Calculated properties

When Ruddlesden-Popper Sr2CoO4 is calculated with r²SCAN, the theoretical bandgap is 0.00 eV.
When Ca2AlCrO5 in Ima2, No. 46 is calculated with r2SCAN+U, the theoretical bandgap is 2.62 eV.
As measured, Ga2S3 (Cc) has a band gap of 3.2 eV. We ran GW (G0W0 from r2SCAN) on monoclinic Ga2S3 in Cc, No. 9 and found that its theoretical bandgap is 3.35 eV.
We ran HSE on Bi2TiO5 in Cmc21, No. 36 and found that its theoretical bandgap is 3.92 eV.
When Al4SnO8 in C2/m, No. 12 is calculated with r²SCAN, the theoretical bandgap is 4.38 eV.
Experiment gives CuGaTe2 (I-42d) a band gap of 1.24 eV (at about 300 K). We ran HSE on chalcopyrite CuGaTe2 and found that its theoretical bandgap is 1.39 eV.
We ran r²SCAN on Zn2ScSbO6 in R3, No. 146 and found that its theoretical bandgap is 3.35 eV.
We ran r2SCAN+rVV10 on Hg2Zn2TeS3 in C2, No. 5 and found that its theoretical bandgap is 0.72 eV.